Computed values

Within DFT (PBEsol), SrScSn2Si2 (Amm2) is found to have an a of 6.371 Å, a cell length b of 4.206 Å, a lattice constant c of 10.18 Å, a mass per unit volume of 5.188 g/cm³, an average nearest-neighbor distance of 2.876 Å and a shortest interatomic distance of 2.843 Å.

Within DFT (PBE), antimony on the silicon site in ordered Ge₀.₅Si₀.₅O₂ (I-4) (substituted fraction x = 1/5) is found to have an a of 5.146 Å, a lattice constant c of 7.595 Å, a mean dopant-site bond length (CN = 4) of 1.996 Å and a relative change in volume per atom of 5.420 %.

Mn substituting for Ti in C14 Laves phase TiFe2 (P63/mmc) (8.33% Mn) was studied in DFT (PBEsol), where its a equals 4.656 Å, its lattice constant c equals 7.636 Å, its mean dopant-site bond length (CN = 16) equals 2.742 Å and its relative change in volume per atom equals -0.200 %.

Within r2SCAN meta-GGA, BaFe₂Al₉ (P6/mmm) is found to have an a of 7.933 Å and a lattice constant c of 3.945 Å. Measurements on BaFe2Al9 (P6/mmm) find a = 8.04, c = 3.89 Å (single crystal, X-ray diffraction).

NbCrP (Pnma) was studied in DFT (PBE), where its a equals 6.267 Å, its cell length b equals 3.534 Å and its lattice constant c equals 7.384 Å. As measured, it has a = 6.228, b = 3.526, c = 7.378 Å (orthorhombic TiNiSi-type, single crystal, 300 K, Pnma setting, single-crystal x-ray diffraction, on the paper's own axes).

Within DFT (PBE), cadmium on the gallium site in InGaNSb (R3m) (substituted fraction x = 1/7) is found to have an a of 3.901 Å, a lattice constant c of 20.55 Å, an average distance from the impurity site to its closest neighbour of 2.169 Å and a relative change in volume per atom of 0.418 %.

Within PBE+D3(BJ), Sn3GeS2Se6 (P-3m1) is found to have an a of 3.742 Å and a lattice constant c of 23.70 Å.

Nitrogen on the oxygen site (3-fold site) in Au₂ZnSiO₄ (P-3m1) (25% N-doped) was studied in PBE+D3(BJ), where its a equals 2.912 Å, its lattice constant c equals 12.35 Å, its mean dopant-site bond length (CN = 3) equals 1.853 Å and its relative change in volume per atom equals -9.747 %.

Zinc on the iron site (next to 8 Fe) in Fe₇Co (Im-3m) (7.14% Zn-doped) was studied in DFT (PBEsol), where its a equals 5.622 Å, its mean dopant-site bond length (CN = 8) equals 2.459 Å and its relative change in volume per atom equals 1.309 %.

Within r2SCAN+D3(BJ), Hf₂Sn₂S₃Se₅ (Pm) is found to have an a of 6.550 Å, a cell length b of 3.711 Å and a lattice constant c of 12.26 Å.

Within DFT (PBE), O substituting for N in Ti3CN2 (P-3m1) (1 in 8) is found to have an a of 3.031 Å, a lattice constant c of 7.410 Å, a mean dopant-site bond length (CN = 6) of 2.212 Å and a relative change in volume per atom of 0.372 %.

Hg₂ZnTe₃ (Imm2) was studied in r2SCAN meta-GGA, where its a equals 4.528 Å, its cell length b equals 13.59 Å, its lattice constant c equals 6.432 Å, its mass per unit volume equals 7.128 g/cm³, its average nearest-neighbor distance equals 2.714 Å and its shortest interatomic distance equals 2.644 Å.

ordered InSb₀.₇₅As₀.₂₅ (P-43m) was studied in DFT (PBEsol), where its a equals 6.410 Å.

Carbon on the silicon site (next to 1 Co, 6 Ni and 6 Si) in CoNi₃Si₄ (R3) (substituted fraction x = 1/16) was studied in DFT (PBE), where its a equals 6.333 Å, its lattice constant c equals 7.701 Å, its mean dopant-site bond length (CN = 13) equals 2.542 Å and its relative change in volume per atom equals -1.238 %.

MgSnO₂ (Pm) was studied in r2SCAN+D3(BJ), where its a equals 6.176 Å, its cell length b equals 3.996 Å and its lattice constant c equals 8.319 Å.

Yttrium on the lanthanum site in hexagonal La₂O₃ (P-3m1) (substituted fraction x = 1/12) was studied in DFT (PBEsol), where its a equals 3.889 Å, its lattice constant c equals 6.020 Å, its mean dopant-site bond length (CN = 7) equals 2.410 Å and its relative change in volume per atom equals -1.477 %.